Simulation summary

r²SCAN+rVV10 predicts that orthorhombic dicesium trisulfide (Cs₂S₃) (Cmc2₁) has a bulk modulus of 16 GPa.

PBE predicts that cubic Ti₃Cu (Pm3̄m) has a bulk modulus of 117 GPa.

r²SCAN gives Co2Be3Si (I4/mmm) a bulk modulus of 192 GPa.

r²SCAN predicts that tetragonal SrCa₂Mn₂O₇ (I4/mmm) has a bulk modulus of 169 GPa.

r²SCAN+rVV10 predicts that monoclinic RbScZrO₄ (P2₁/m) has a bulk modulus of 74 GPa.

PBE gives NiO (Fm-3m) a bulk modulus of 194 GPa. As measured, NiO (Fm-3m) has a bulk modulus of 199 GPa (bunsenite, 298 K, isothermal).

r²SCAN gives ZrFeBe2 (R-3m) (no spin) a bulk modulus of 150 GPa.

r²SCAN predicts that Mg2Ti2NbN5 (I41/a) has a bulk modulus of 242 GPa.

r²SCAN predicts that cubic Gd₃YSbAs₃ (Pm3̄m) has a bulk modulus of 74 GPa.

r²SCAN+rVV10 gives rhombohedral thallium bismuth telluride (TlBiTe₂) (R3̄m) a bulk modulus of 35 GPa.

PBE gives monoclinic Cu2SiS3 (Cc) a bulk modulus of 79 GPa.

r²SCAN+rVV10 gives hexagonal HgSi₂O₄ (P6/mmm) a bulk modulus of 49 GPa.

r²SCAN+rVV10 gives triclinic TlC₄O₂F₂ (P1̄) a bulk modulus of 30 GPa.

r²SCAN predicts that hexagonal V₄WGaC₄ (P6̄m2) (without spin polarization) has a bulk modulus of 259 GPa.

r²SCAN gives orthorhombic ScAgSn (Pnma) (without spin polarization) a bulk modulus of 84 GPa.

r²SCAN gives cubic LuAu₂Cd (Fm3̄m) a bulk modulus of 107 GPa.

r²SCAN predicts that tetragonal Gd₂Pt₂In (P4/mbm) has a bulk modulus of 104 GPa.

PBE predicts that B-type holmium(III) oxide has a bulk modulus of 149 GPa. As measured, Ho2O3 (Ia-3) has a bulk modulus of 155 GPa (powder, equation of state).

r²SCAN+rVV10 gives cubic Rb₂CdI₄ (Fd3̄m) a bulk modulus of 14 GPa.

r²SCAN predicts that W2B (I4/mcm) has a bulk modulus of 349 GPa.

r²SCAN predicts that Y4O4S3 (Amm2) has a bulk modulus of 102 GPa.

r²SCAN gives cubic Hf₂RuIr (Fm3̄m) a bulk modulus of 205 GPa.

r²SCAN+rVV10 predicts that Tl2SnTe2 (P-3m1) has a bulk modulus of 26 GPa.

r²SCAN gives orthorhombic RbNaBe₂F₆ (Immm) a bulk modulus of 28 GPa.